Simulation summary

Within hybrid DFT (HSE06), Al3Na5K6H18 in Cmmm is found to have a calculated Eg of 0.98 eV. Within DFT (r2SCAN), Bi2K3O2F5 in I4/mmm is found to have a calculated Eg of 4.23 eV. Within hybrid DFT (HSE06), PaRbSe3 in I4/mcm is found to have a calculated Eg of 1.66 eV. Within HSE06+D3, CuMnP in P4/nmm is found to have a calculated Eg of 0.00 eV. Bi3PbMg2K3 in P2/c was studied in hybrid DFT (HSE06), where its calculated Eg equals 0.42 eV. Within r2SCAN+rVV10, RhCoSi2 in P2_1 is found to have a calculated Eg of 0.00 eV. ZnCs2SiO4 in Fmm2 was studied in r2SCANh, where its calculated Eg equals 4.20 eV. BiLuCsF7 in Cmcm was studied in hybrid DFT (HSE06), where its calculated Eg equals 6.74 eV. Mg2CaSb2 in P-3m1 was studied in r2SCANh, where its calculated Eg equals 1.60 eV. BeMgO2 in I-42d was studied in DFT (r2SCAN), where its calculated Eg equals 5.55 eV. Within hybrid DFT (HSE06), ilmenite-type MnNiO3 in R-3 is found to have a calculated Eg of 3.28 eV. Measurements on MnNiO3 (rhombohedral, R-3) find a band gap of 2.2 eV (nanostructure, UV-visible absorption). BiSb3S6 in Pmc2_1 was studied in hybrid DFT (HSE06), where its calculated Eg equals 1.83 eV.